crystal	space group	theory	result	expt.
MnCoGe	P3m1	PBEsol	resistivity ρ_a at T = 300 K 42 μΩ·cm; c-axis resistivity at 300 K 72 μΩ·cm	-
Y3MgRh4	R-3m	r2SCAN	resistivity ρ_a at T = 300 K 6.1 μΩ·cm; c-axis resistivity at 300 K 5.7 μΩ·cm	-
NiCuAuZn	Pmmm	r2SCAN	resistivity ρ_a at T = 300 K 4.1 μΩ·cm; resistivity ρ_b at T = 300 K 4.8 μΩ·cm; c-axis resistivity at 300 K 9.7 μΩ·cm	-
YZr4N4	I4/m	r2SCAN	resistivity ρ_a at T = 300 K 38 μΩ·cm; c-axis resistivity at 300 K 25 μΩ·cm	-
Ni2Si	Pmmn	r2SCAN	resistivity ρ_a at T = 300 K 11 μΩ·cm; resistivity ρ_b at T = 300 K 7.8 μΩ·cm; c-axis resistivity at 300 K 25 μΩ·cm	Ni2Si (orthorhombic, Pnma): resistivity 25 μΩ cm (approximate)
ZrSiS	P4/nmm	r2SCAN	resistivity ρ_a at T = 300 K 14 μΩ·cm; c-axis resistivity at 300 K 100 μΩ·cm	resistivity 15 μΩ cm (tetragonal layered, single crystal, in the basal plane, 300 K, electrical transport)
HfZr2B6	P6/mmm	PBEsol + SOC	resistivity ρ_a at T = 300 K 4.7 μΩ·cm; c-axis resistivity at 300 K 5.8 μΩ·cm	-
La3InGa2	P4/mmm	r2SCAN	resistivity ρ_a at T = 300 K 43 μΩ·cm; c-axis resistivity at 300 K 59 μΩ·cm	-
Nb3Te2	I4/mmm	r2SCAN	resistivity ρ_a at T = 300 K 25 μΩ·cm; c-axis resistivity at 300 K 370 μΩ·cm	-
SmPtAl	Pnma	r2SCAN	resistivity ρ_a at T = 300 K 46 μΩ·cm; resistivity ρ_b at T = 300 K 42 μΩ·cm; c-axis resistivity at 300 K 84 μΩ·cm	-
SrPtIn2	Cmcm	r2SCAN	resistivity ρ_a at T = 300 K 21 μΩ·cm; resistivity ρ_b at T = 300 K 35 μΩ·cm; c-axis resistivity at 300 K 16 μΩ·cm	-
HfSiSe	P4/nmm	PBEsol + SOC	resistivity ρ_a at T = 300 K 19 μΩ·cm; c-axis resistivity at 300 K 49 μΩ·cm	-
Nb2Ge	I4/mcm	r2SCAN	resistivity ρ_a at T = 300 K 78 μΩ·cm; c-axis resistivity at 300 K 48 μΩ·cm	-
LaMg2Ni	Cmcm	r2SCAN	resistivity ρ_a at T = 300 K 36 μΩ·cm; resistivity ρ_b at T = 300 K 110 μΩ·cm; c-axis resistivity at 300 K 56 μΩ·cm	-
LaRhSi2	Cmcm	r2SCAN	resistivity ρ_a at T = 300 K 32 μΩ·cm; resistivity ρ_b at T = 300 K 110 μΩ·cm; c-axis resistivity at 300 K 25 μΩ·cm	-
Ba2Sb	I4/mmm	r2SCAN	resistivity ρ_a at T = 300 K 77 μΩ·cm; c-axis resistivity at 300 K 1100 μΩ·cm	-
Nb2CS MAX phase	P63/mmc	r2SCAN	resistivity ρ_a at T = 300 K 35 μΩ·cm; c-axis resistivity at 300 K 120 μΩ·cm	-
TaSiAs	P4/nmm	r2SCAN	resistivity ρ_a at T = 300 K 42 μΩ·cm; c-axis resistivity at 300 K 43 μΩ·cm	TaSiAs (P4/nmm): resistivity 310 μΩ cm (nanostructure, 620 nm, in the basal plane, 300 K, four-terminal resistance), resistivity 398 μΩ cm (nanostructure, 725 nm, 300 K, four-terminal resistance)
ScAg2	I4/mmm	r2SCAN	resistivity ρ_a at T = 300 K 9.0 μΩ·cm; c-axis resistivity at 300 K 9.8 μΩ·cm	-
BaRu2P2	I4/mmm	r2SCAN	resistivity ρ_a at T = 300 K 18 μΩ·cm; c-axis resistivity at 300 K 30 μΩ·cm	-
Al8Si	I4/mmm	r2SCAN	resistivity ρ_a at T = 300 K 4.3 μΩ·cm; c-axis resistivity at 300 K 4.5 μΩ·cm	-
HfCuSn	P63mc	PBEsol + SOC	resistivity ρ_a at T = 300 K 70 μΩ·cm; c-axis resistivity at 300 K 19 μΩ·cm	-
ScFe4Ga4Al4	I4/mmm	PBEsol	resistivity ρ_a at T = 300 K 19 μΩ·cm; c-axis resistivity at 300 K 39 μΩ·cm	-
La2IrAu3Ge4	P4mm	r2SCAN	resistivity ρ_a at T = 300 K 24 μΩ·cm; c-axis resistivity at 300 K 46 μΩ·cm	-